DFT results

compound & space group & system & theory & remark & result & observed \\
\hline
4H-zinc sulphide & P6_3mc & - & DFT (PBEsol) & - & volume per atom 19.2 Å³ per atom & volume = 19.81 Å³/atom (4-layer polytype, diffraction) \\
O1-NiO2 & P-3m1 & +1.6% uniaxial strain along [1-100] & rVV10 & doubtful: it relaxed to a cell whose proportions differ from the given one's by over 8% & me* 0.74 m₀ & - \\